Calculated properties

compound & space group & theory & formation energy [eV/atom] & experiment \\
\hline
TiNi$_2$Be & R-3m, No. 166 & r2SCAN & -0.4 & - \\
Cs$_3$MgCl$_5$ & I4/mcm, No. 140 & r2SCAN & -2.3 & - \\
PaPtSi & P-3m1 & r2SCAN & -1.0 & - \\
BaYSc$_2$O$_5$ & P4/mmm, No. 123 & PBE & -3.2 & - \\
Nb$_2$Ni$_9$Zn & P-3m1, No. 164 & PBEsol & -0.3 & - \\
Cs$_2$Mn$_7$As$_4$Te$_2$ & Pmm2, No. 25 & r²SCAN+rVV10 & -0.6 & - \\
EuNiGa & Pnma & r2SCAN & -0.4 & - \\
SnBr$_2$ & Pnma, No. 62 & r²SCAN+rVV10 & -0.8 & formation enthalpy = -63.6 kcal/mol (single crystal, 298 K) \\
Na$_2$AuAs & Cmcm, No. 63 & r²SCAN+rVV10 & -0.6 & - \\
BaZnO$_2$ & P4/mmm, No. 123 & r2SCAN & -2.0 & - \\
Li$_3$SmTl$_4$ & Pmma, No. 51 & r2SCAN & -0.3 & - \\
VB$_4$N$_4$ & P6$_3$/mmc, No. 194 & r2SCAN & -0.8 & - \\
NaTiF$_5$ & P2$_1$/m, No. 11 & r²SCAN+rVV10 & -3.5 & - \\
CaFeMo$_2$O$_8$ & P2/c, No. 13 & r²SCAN+U & -2.2 & - \\
Ta$_2$Nb$_6$Os$_7$B$_2$ & Cmmm, No. 65 & r2SCAN & -0.3 & - \\
Cs$_5$Co$_2$O$_6$(O$_2$) & C2/m, No. 12 & r²SCAN+U & -1.3 & - \\
Fe3B & Cmcm & r2SCAN & -0.2 & - \\
Ag$_2$RuAsO$_6$ & P1, No. 1 & r2SCAN & -0.9 & - \\
BaBiF$_6$ & P1, No. 1 & r²SCAN+rVV10 & -3.0 & - \\
Hf$_3$O$_4$NCl & P-3m1, No. 164 & PBE & -2.8 & - \\
CeYSc$_2$O$_6$ & Pmn2$_1$, No. 31 & r²SCAN+U & -3.9 & - \\
La$_3$PI$_2$ & P3m1, No. 156 & r²SCAN+rVV10 & -1.4 & - \\
SiAs & Amm2, No. 38 & r2SCAN & -0.1 & - \\
Tb$_2$RhSn$_2$ & C2/m, No. 12 & PBE & -0.8 & - \\
K2SnBr6 & P21/c & r²SCAN+rVV10 & -1.4 & formation enthalpy = -1214 kJ/mol, or -1.398 eV per atom (at 298 K, by solution calorimetry) \\
Lu2Hf2O7 & Cm & PBE & -3.4 & - \\
BeSiN$_2$ & Pca2$_1$, No. 29 & HSE06 & -1.3 & - \\
Li7Fe6O13 & P1 & HSE06 & -1.8 & - \\
KAlH4 & P42/nmc & HSE06 & -0.2 & KAlH4 (Pnma): formation enthalpy = -183.7 kJ/mol (single crystal, 298 K) \\
YGaI6 & R3 & r²SCAN+rVV10 & -1.0 & - \\
ordered BaZr$_{0.5}$Ti$_{0.5}$O$_3$ & Amm2, No. 38 & r²SCANh & -3.5 & - \\
B₄TiY & Pbam, orthorhombic & r2SCAN & -0.8 & - \\